First-principles data

HSE06+D3 gives ordered LaI<sub>1.5</sub>Cl<sub>1.5</sub> [P-6, #174] a total magnetic moment per atom of 0.00 μ_B/atom.

r2SCAN+rVV10 predicts that PtK<sub>2</sub>RbGe<sub>4</sub> [Pmmn, #59] has a total magnetic moment per atom of 0.00 μ_B/atom.

r2SCAN+rVV10 predicts that CuSrAs [P6<sub>3</sub>/mmc, #194] has a total magnetic moment per atom of 0.00 μ_B/atom.

r2SCAN+rVV10 predicts that Rh<sub>3</sub>RuCa<sub>2</sub> [R-3m, #166] has a total magnetic moment per atom of 0.29 μ_B/atom.

hybrid DFT (HSE06) gives Ga<sub>2</sub>HgO<sub>4</sub> [Fd-3m, #227] a total magnetic moment per atom of 0.00 μ_B/atom.

hybrid DFT (HSE06) predicts that BeP<sub>2</sub>N<sub>4</sub> [I-4, #82] has a total magnetic moment per atom of 0.00 μ_B/atom.

DFT (r2SCAN) gives Ga<sub>2</sub>ReLi [I4/mmm, #139] a total magnetic moment per atom of 0.00 μ_B/atom.

DFT (r2SCAN) gives Fe<sub>3</sub>Si [P6<sub>3</sub>/mmc, #194] a total magnetic moment per atom of 1.79 μ_B/atom. In the lab, Fe3Si (Fm-3m) shows a saturation moment per atom of 1.2 μB (saturation magnetization).

r2SCAN+rVV10 predicts that cotunnite-type BaH<sub>2</sub> has a total magnetic moment per atom of 0.00 μ_B/atom.

r2SCAN+rVV10 predicts that RhAsSe [P2<sub>1</sub>3, #198] has a total magnetic moment per atom of 0.00 μ_B/atom.

hybrid DFT (HSE06) predicts that HfMgN<sub>2</sub> [R-3m, #166] has a total magnetic moment per atom of 0.00 μ_B/atom.

r2SCAN+rVV10 gives IrLa<sub>2</sub>I<sub>2</sub> [P-3m1, #164] a total magnetic moment per atom of 0.00 μ_B/atom.